Computed values

Task: estimate the PBEsol+DMFT result for a slab cut parallel to the (010) plane of Ti₄Fe₂As₃ (~11 Å thick ({10-10} of the parent hexagonal lattice), outermost Ti replaced by Zr).
Answer: calculated band gap Eg 0.00 eV

Task: estimate the r²SCAN+rVV10 result for the Fe₄Pt (110) surface (space group I4/m) (13.8 Å slab).
Answer: calculated band gap Eg 0.00 eV

Q: What does r²SCAN+SOC give for the (010) surface of CuIn3 (space group P21/m) (15.8 Å film)?
A: The electronic density of states near the Fermi level (within about 0.2 eV) is 0.371 states/eV per atom.

Q: What does WC give for TiNi₂Si₂ (space group I4/mmm)?
A: The electronic density of states near the Fermi level (within about 0.4 eV) is 0.683 states/eV per atom.

Task: estimate the HISS result for the neutral point defect Va_Mn in CaMn₄Al₈ (space group I4/mmm) (26-site supercell).
Answer: electronic density of states near the Fermi level (within about 0.4 eV) 0.316 states/eV per atom, spin polarization around the Fermi energy -27.32 %, net spin magnetic moment per cell 22.39 μ_B and max. atomic spin moment ms 3.614 μ_B

Q: What does HSEsol+SOC give for a slab cut parallel to the (010) plane of Hf₂ZrIn₃ (~13 Å thick ({110} of the parent tetragonal lattice), outermost In replaced by Cd)?
A: The vacuum work function is 4.02 eV.

Q: What does DD-RSH-CAM give for the point defect Mg_Fe in Sr₂FeO₃F (space group I4mm) (1 out of 4)?
A: The calculated width of the largest electronic gap close to EF is 4.457 eV, the calculated E_LUMO − E_HOMO is 0.000 eV, the net spin magnetic moment per cell is 4 μ_B and the max. atomic spin moment ms is 4.284 μ_B.

Q: What does PBEsol give for AgInHfS₃ (space group Cmcm)?
A: The directional harmonic mean hole mass ⟨1/mh*⟩⁻¹ is 0.398 m0, the Hill shear modulus is 25.18 GPa, the Young's modulus (Voigt–Reuss–Hill average) is 65.52 GPa, the ν_VRH is 0.301 and the polycrystalline longitudinal sound velocity is 3.791 km/s.

Q: What does r2SCAN give for the 3R-calcium digermanide (11-20) surface (7.9 Å slab)?
A: The electronic density of states near the Fermi level (within about 0.2 eV) is 0.528 states/eV per atom.

Q: What does HSE06 give for Se substituting for Mo in MoO3-II (space group P21/m) (12.5% Se)?
A: The calculated width of the largest electronic gap close to EF is 3.126 eV and the calculated E_LUMO − E_HOMO is 3.126 eV.
As measured, undoped MoO3 (orthorhombic layered, Pnma) has a band gap of 3.0 eV.

Q: What does r2SCAN give for a neutral Si-on-Ge antisite in GeSiO4 (space group Pc) (24-atom cell)?
A: The mean outward relaxation of the nearest neighbours around the defect is -0.126 Å and the displacement d_max of the most displaced host atom is 0.166 Å.

Q: What does r2SCAN give for the point defect Cl_Se in YAgSSe (space group P2₁) (1 out of 8)?
A: The ΔE_sub is 0.56 eV.